Q: What does DFT (PBEsol) give for SnGe3 [P-3m1] (+0.8% biaxial strain in the (0001) plane) (remark: without LO-TO splitting)?
A: The highest Γ-point phonon frequency is 267 cm⁻¹.

Q: What does PET-OMat-S (machine-learned potential) give for SnTiC2 [R-3m] (-3.6% biaxial strain in the (0001) plane)?
A: The mean atomic volume is 11 A^3/atom.

Task: estimate the revPBE result for RbCoPBr [Cc].
Answer: electronic density of states near the Fermi level (within about 0.2 eV) 0.113 states/eV per atom, degree of spin polarisation around EF -50.10 % and largest atomic spin magnetic moment 1.640 μ_B

In the lab, SnO2 (P42/mnm) shows a bulk modulus of 212.3 GPa (adiabatic).
Q: What does DFT (PBE) give for SnO₂ [P3₂21]?
A: The bulk modulus B is 16 GPa.

Q: What does DFT (PBEsol) give for Mn₂As [P4/nmm] (uniaxially strained by +2.4% along [110])?
A: The avg. transverse strain εT is -0.498 %.

Q: What does DFT-LDA give for MoCoSi [F-43m] (on the lattice of HfCoSi) (remark: doubtful)?
A: The degree of spin polarisation around EF is 31.72 %.

In the lab, LiTaO3 (R3c) shows a band gap of 4.71 eV (UV absorption edge).
Task: estimate the AM05 result for LiTaO₃ [P4/mbm].
Answer: calculated band-gap energy 2.3 eV

Q: What does r2SCAN meta-GGA give for Li₂NbBiO₆ [R3]?
A: The calculated band-gap energy is 1.9 eV.

Task: estimate the DFT (PBE) result for rock salt TiN [Fm3̄m].
Answer: electronic density of states near the Fermi level (within about 0.2 eV) 0.425 states/eV per atom

Q: What does r2SCAN meta-GGA give for Mn₂CuAs₂O₈ [P2₁/c]?
A: The largest atomic spin magnetic moment is 4.510 μ_B.

Task: estimate the SevenNet-l3i5 (machine-learned potential) result for theta-Al2O3 [C2/m] (-3% biaxial strain in the (001) plane).
Answer: strain energy 20.06 meV per atom and average in-plane normal stress (+ tensile, − compressive) -10.77 GPa

Q: What does rev-vdW-DF2 give for ReWS2Se2 [P-6m2]?
A: The density of states at the Fermi energy is 0.430 states/eV per atom.

Task: estimate the GW (G0W0@PBE) result for cubic GeTe [Fm3̄m] (remark: doubtful: the step to a band edge, which was taken from another method's bands, may not hold here).
Answer: calculated smallest direct gap 0.352 eV

Task: estimate the DFT (PBE) result for MgBi₂ [P6/mmm] (constrained to the AgBi₂ lattice).
Answer: elastic stiffness coefficient c11 64.86 GPa, elastic stiffness coefficient c12 73.08 GPa, elastic stiffness coefficient c13 21.78 GPa, elastic stiffness coefficient c33 142.4 GPa and elastic stiffness coefficient c44 0.61 GPa

Q: What does rSCAN give for GeSi₂N₄ [P2₁/m]?
A: The CBM effective mass is 0.41 m_e.

Experimentally, SiO2 (rutile (stishovite), P42/mnm) has a highest zone-centre phonon of 967 cm⁻¹ (Raman scattering).
Task: estimate the Tersoff (force field) result for SiO₂ [Imma] (remark: without LO-TO splitting).
Answer: highest Γ-point phonon frequency 1240 cm⁻¹

Q: What does r2SCAN meta-GGA give for Co₂CuAl₃ [C2/m] (-3.6% equibiaxial strain in (001))?
A: The net magnetic moment μ is 0.3 μ_B/atom.

Task: estimate the DFT (PBEsol) result for Pt₃NiGe₂Si₂ [Pm] ((001) in-plane biaxial strain of +3%, no out-of-plane cell relaxation).
Answer: average nearest-neighbor distance ⟨dNN⟩ 2.437 angstrom, d_min(Pt–first shell) 2.453 angstrom and distance from Pt to its farthest first-shell neighbor 3.130 angstrom

Task: estimate the DFT (PBEsol) result for rock-salt ZrN [Fm-3m].
Answer: electronic density of states near the Fermi level (within about 0.2 eV) 0.328 states/eV per atom and average Fermi velocity 10.30 10⁵ m/s

Q: What does PET-OMat-S (machine-learned potential) give for ordered Sn₀.₂Ge₀.₂Si₀.₆ [Cm]?
A: The enthalpy of formation is 0.1 eV atom⁻¹.

Q: What does LAK give for PtNi₃Si₄ [Pm] (+0.5% equibiaxial strain in (001))?
A: The electronic density of states near the Fermi level (within about 0.2 eV) is 0.245 states/eV per atom.

Q: What does DFT (PBEsol) give for ordered Ga₀.₅Al₀.₅As [Pmn2₁]?
A: The calculated band-gap energy is 0.8 eV.

Q: What does DFT-LDA give for ordered Mg₀.₄Cd₀.₆S₀.₂Te₀.₈ [Cm] (uniaxially strained by -0.8% along [010])?
A: The hole conductivity effective mass (directional harmonic mean) is 0.520 m_e.

Task: estimate the DFT (PBE) result for Ta₃VO₁₀ [Pm] (uniaxially strained by -2% along [010]).
Answer: mean atomic volume 14 A^3/atom

Q: What does DFT-LDA give for ordered CsPbCl₀.₅Br₂.₅ [Fmm2] (-2.4% equibiaxial strain in (010))?
A: The hole conductivity effective mass (directional harmonic mean) is 0.220 m_e, the strain energy is 6.805 meV per atom and the average in-plane normal stress (+ tensile, − compressive) is -1.345 GPa.

Q: What does DFT (PBEsol) give for Ir₂CoAl₃ [C2/m]?
A: The calculated band-gap energy is 0.0 eV.

Task: estimate the r2SCAN meta-GGA result for MnCoNi₂ [Pmmm].
Answer: net magnetic moment μ 0.0 μ_B/atom

Q: What does PBE+D3(BJ) give for WTiSSe₃ [P3m1]?
A: The mean atomic volume is 20 A^3/atom.

Task: estimate the DFT-LDA result for cubic LaAlO₃ (+2.25% equibiaxial strain in (001)).
Answer: strain energy 13.08 meV per atom and average in-plane normal stress (+ tensile, − compressive) 8.702 GPa

Task: estimate the DFT-LDA result for ordered PbS₀.₂₅Se₀.₇₅ [Pmm2] (starting from the Pm structure).
Answer: mean atomic volume 26 A^3/atom

Task: estimate the DFT (PBEsol) result for Pt2GaAl2 [P3m1].
Answer: ρ_calc 10.71 g/cm³, average nearest-neighbor distance ⟨dNN⟩ 2.517 angstrom, length of lattice vector a 4.210 angstrom, unit cell dimension c 5.192 angstrom and ⟨dNN⟩ (Pt site, 11-fold coordination) 2.697 angstrom

Q: What does SCAN give for ordered AlAs₀.₅Sb₀.₅ [P3m1]?
A: The hole conductivity effective mass (directional harmonic mean) is 0.269 m_e.